BEEF-vdW predicts that IrSi (space group P21/c) (-2.4% biaxial strain in the (001) plane) has a near-Fermi-level density of states (DOS, window half-width ≈ 0.2 eV) of 0.127 states/eV per atom, a strain-induced change in total energy of 19.04 meV per atom and an average in-plane stress (σxx + σyy)/2 (tensile > 0) of -9.049 GPa.

r2SCAN+rVV10 predicts that rhombohedral CrMo2C2 (space group R-3m, rhombohedral) has an average volume per atom of 11.0 Å3/atom.

PET-OMat-S+D3(BJ) (machine-learned potential) predicts that C8H12N4 (space group P-1) (+1.2% uniaxial strain along [001]) has an average volume per atom of 9.3 Å3/atom. As measured, unstrained C8H12N4 (P-1) has a volume of 9.86 Å³/atom (183 K, diffraction).

N12-SX gives tetragonal VCoGe (space group P4/nmm, tetragonal) a calculated bandgap energy of 0.00 eV.

HSE06 predicts that cubic Au2Ga (space group Fm-3m, cubic) has an average volume per atom of 19.0 Å3/atom. In experiments on Au2Ga (Cmc21), the volume is 16.81 Å³/atom (diffraction).

MACE-MPA-0 (machine-learned potential) predicts that tetragonal CdPb4Te5 (space group I4/mmm, tetragonal) has an average volume per atom of 34.2 Å3/atom.

PBEsol gives tetragonal U2RhTl8 (space group P4/mmm, tetragonal) a minimum optical phonon frequency ω_min at the Γ point (imaginary modes negative) of -79.17 cm⁻¹.

r²SCAN gives rhombohedral La6UO12 (space group R-3, rhombohedral) (+1.5% isotropic strain within the (0001) plane) a (0001) out-of-plane strain of -1.130 %.

PBEsol gives tetragonal PrSeCl (space group P4/nmm, tetragonal) a net spin moment of 0.67 μB/atom.

r²SCAN predicts that tetragonal V8Au (space group I4/mmm, tetragonal) (+1% strain applied along the [001] axis) has a lattice constant a of 8.899 angstrom, a c-axis lattice parameter of 3.122 angstrom, a ρ_calc of 8.120 g/cm³, an average nearest-neighbor distance ⟨dNN⟩ of 2.549 angstrom, a minimum first-shell coordination distance d_min of Au of 2.691 angstrom and a first-shell Au bond distance (max.) of 3.122 angstrom.

LDA predicts that Mo3Se4 (space group R-3m) (remark: not the ground state; doubtful: a missing or small moment may come from starting with too little spin, or none) has a near-Fermi-level density of states (DOS, window half-width ≈ 0.2 eV) of 1.405 states/eV per atom and a largest local spin magnetic moment μ_spin of 0.000 μB.

HSE06 predicts that MgAgAs-type TiPtGe (+1.5% strain along the [110] axis, no transverse cell relaxation) (remark: doubtful) has a me* of 1.55 m_0.

HSE03 predicts that Sc5Co4Ge (space group P4/mmm) has a near-Fermi-level density of states (DOS, window half-width ≈ 0.2 eV) of 0.336 states/eV per atom, a spin polarization around the Fermi energy of -2.68 % and a largest local spin magnetic moment μ_spin of 1.659 μB.

r²SCAN predicts that hexagonal CoCu7 (space group P-6m2, hexagonal) has a net spin moment of 0.19 μB/atom.

SevenNet-0 (machine-learned potential) gives Ti3Pt3GeSi2 (space group Imm2) an average volume per atom of 17.4 Å3/atom.

r²SCAN gives trigonal AgAuNiIn (space group P3m1, trigonal) a minimum optical phonon frequency ω_min at the Γ point (imaginary modes negative) of 52.26 cm⁻¹.